Calculated properties

crystal	symmetry	system	experimental value	theory	remark	result
ordered Ga0.8Al0.2P	R3m	(11-20) surface, d_slab = 7.7 Å	-	DFT (PBEsol)	-	mean nearest-neighbour (NN) spacing 2.332 Å; film thickness t from the outermost nuclear positions 6.240 Å; smallest interatomic separation 2.318 Å
K3Cl2Br	Immm	(0 0 1) surface, d_slab = 6.9 Å	-	PBE+D3	-	conduction band minimum below the vacuum level 1.56 eV
InGa3Te2S2	P3m1	I substituting for Te (site 2 of 2), 1 in 8	-	revPBE+D3(BJ)	doubtful: it includes the strain energy of another functional's geometry	ΔE_sub -0.30 eV
EuAl4	I4/mmm	-	saturation moment per atom 1.36 μB (tetragonal BaAl4-type, single crystal, in a saturating field, 2 K, magnetisation versus field)	DFT (PBE)	-	total magnetic moment per atom 1.39 Bohr magnetons per atom
ordered Ga0.5Al0.5P0.5Sb0.5	R3m	(11-20) surface, d_slab = 4.1 Å	-	PET-OMat-S (machine-learned potential)	-	E_surf 0.40 J m-2
Pb4SSe3	P4/mmm	(110) surface, 6.0 Å film	-	r2SCAN+rVV10	doubtful: it includes the strain energy of another functional's geometry	E_surf 0.28 J m-2
wurtzite gallium(III) nitride	P6_3mc	(10-10) surface, d_slab = 11.2 Å	-	DFT (r2SCAN)	doubtful: it includes the strain energy of another functional's geometry	E_surf 1.81 J m-2
layered LiCoO2	R-3m	Pb substituting for Li, under +2% of biaxial strain in the (0001) plane, 12.5% Pb	-	DFT (PBE)	-	calculated largest energy gap near the Fermi level 0.699 eV; calculated gap between the highest occupied and lowest unoccupied levels 0.000 eV